According to r²SCAN, MgInSi in Cmcm has a formation energy per atom of 0.0 eV atom⁻¹.
At the r2SCAN+rVV10 level, CuSeO3 in P-1 shows a maximum on-site magnetic moment of 0.64 Bohr magnetons, a magnetisation μ_0M of 0.00 T and a magnetic energy difference ΔE = E_other − E_FM (lowest-energy other order) of -23.5 meV per magnetic atom. As measured, CuSeO3 (Pnma) has a saturation moment per atom of 0.14 μB (powder, magnetometry). As measured, CuSeO3 (monoclinic, P21/c) has an ordered moment of 0.73 μB (for Cu, 1.5 K, neutron diffraction).
According to r2SCANh, Be2V(PO4)2 in P-3c1 has a r2SCANh band gap of 4.52 eV and an E_g,dir − E_g (r2SCANh) of 0.03 eV.
At the r2SCAN+rVV10 level, the (201) surface plane of BaIn2BiSb in Pnma shows a surface formation energy of 0.6 J/m^2.
According to r²SCAN, Al6Ge in R-3 has a magnetization M of 0.0 Bohr magnetons per atom.
According to r²SCAN, O3-NaRhO2 in R-3m has a formation energy per atom of -1.4 eV atom⁻¹.
According to r²SCAN, the (111) surface plane of antiperovskite Mn3ZnN in Pm-3m has a surface formation energy of 1.7 J/m^2.
According to r2SCAN+rVV10, CoFeSe3 in C2/m has a crystallographic density D_x of 6.29 g/cm³, a signed distance to the hull of all other phases (positive above) of 47 meV/atom, an E_coh of 3.93 eV atom⁻¹ and a N(E_F) of 0.26 per eV per atom.
At the r²SCAN level, Ba3Sn3Bi4 in P21/m shows a crystallographic density D_x of 7.07 g/cm³, a signed distance to the hull of all other phases (positive above) of 60 meV/atom, an E_coh of 3.14 eV atom⁻¹ and a N(E_F) of 0.36 per eV per atom.
According to r2SCAN+U, Ni2Al2O5 in P-3 has a maximum on-site magnetic moment of 1.64 Bohr magnetons, a magnetisation μ_0M of 0.00 T and a magnetic energy difference ΔE = E_other − E_FM (lowest-energy other order) of -63 meV per magnetic atom.
According to r²SCAN, La2AlCr2N5 in Cmcm has a magnetic energy difference ΔE = E_other − E_FM (lowest-energy other order) of 7 meV per magnetic atom.
At the r2SCAN+U level, BaTi2O4 in P2/c shows a crystallographic density D_x of 4.81 g/cm³ and a signed distance to the hull of all other phases (positive above) of 57 meV/atom.
According to r²SCAN, the (110) surface plane of PbPdSe in P213 has a work function of 4.3 eV.
According to DD-RSH-CAM with spin-orbit coupling, Sr2YBiO6 in Pn-3 has a calculated DD-RSH-CAM E_g(min. direct) − E_g(fundamental) of 0.00 eV.
At the r2SCAN+rVV10 level, the (10-11) surface of MgCd2As2 in P-3m1 shows a surface formation energy of 0.7 J/m^2.
At the r²SCAN level, PtTi2O6 in Pbcn shows a magnetization M of 0.0 Bohr magnetons per atom.
According to r²SCAN, Eu3Hf3Sb4 in C2/m has a V/N of 29 Å3/atom.
According to r2SCAN+U+rVV10, V2MoO7 in P21 (remark: the magnetic order is undecided) has a maximum on-site magnetic moment of 0.85 Bohr magnetons, a magnetisation μ_0M of 0.17 T and a magnetic energy difference ΔE = E_other − E_FM (lowest-energy other order) of 0.0 meV per magnetic atom.
At the r²SCAN level, CuZn2O3 in Pm shows a formation energy per atom of -1.3 eV atom⁻¹.
At the r²SCAN level, Mn3AlB in P63/mmc shows a maximum on-site magnetic moment of 2.92 Bohr magnetons, a magnetisation μ_0M of 1.72 T, an absolute DOS spin polarization at E_F of 3 % and a magnetic energy difference ΔE = E_other − E_FM (lowest-energy other order) of 33 meV per magnetic atom.
According to r2SCAN+U, MgW2O6 in C2/c has a calculated minimum direct energy gap of 0.12 eV.
According to r²SCAN, SrMo2O4 in P1 has a V/N of 13 Å3/atom.
At the r2SCAN+rVV10 level, MoAu3P2 in Cm shows a crystallographic density D_x of 12.90 g/cm³, a signed distance to the hull of all other phases (positive above) of 43 meV/atom, an E_coh of 4.34 eV atom⁻¹ and a N(E_F) of 0.24 per eV per atom.
At the r2SCAN+rVV10 level, Th2ReTe in R-3m shows a V/N of 29 Å3/atom.
According to r²SCAN, the (11-21) surface plane of HfMnGe in P-62m has a surface formation energy of 1.8 J/m^2.
At the r²SCAN level, VCu2Zn in Pmma shows a maximum on-site magnetic moment of 0.54 Bohr magnetons, a magnetisation μ_0M of 0.00 T and an absolute DOS spin polarization at E_F of 0.00 %.
According to HSE, BaV3NS4 in Pmmn has a maximum on-site magnetic moment of 1.60 Bohr magnetons, a magnetisation μ_0M of 0.00 T and a magnetic energy difference ΔE = E_other − E_FM (lowest-energy other order) of -31 meV per magnetic atom.
According to r²SCAN, BaBeO2 in Cmce has a V/N of 13 Å3/atom.
According to r²SCAN, LaYCo2C2 in P42/mcm has a maximum on-site magnetic moment of 1.29 Bohr magnetons, a magnetisation μ_0M of 0.00 T, an absolute DOS spin polarization at E_F of 0.00 % and a magnetic energy difference ΔE = E_other − E_FM (lowest-energy other order) of -84 meV per magnetic atom.
According to r2SCAN+rVV10, BeSi2O5 in P-1 has a V/N of 12 Å3/atom.
At the r2SCAN+U+rVV10 level, GeW2O7 in P1 shows a V/N of 11 Å3/atom.
At the r²SCAN level, In3C in P-3m1 shows a magnetization M of 0.0 Bohr magnetons per atom.